Experimentally, Sn (I4/mmm) has a volume of 29.51 Å³/atom (diffraction). With DFT (LDA), we obtain for body-centered tetragonal Sn (space group I4/mmm) a volume of 25.7 Å3/atom.
With DFT (LDA), we obtain for Ga₄CdMgO₈ (space group F-43m) a min. optical phonon freq. at Γ (imag. as negative) of 128.5 1/cm.
With r²SCAN+SOC, we obtain for Si4GeC2Sn (space group Pm) a density of electronic states g(E) within roughly 0.2 eV on either side of the Fermi level of 0.218 states/eV per atom.
Calculations on Ga4Sb3Bi (space group Cm) (Cm order with 46% unlike pairs) with DFT (PBEsol) yield a volume of 29.3 Å3/atom.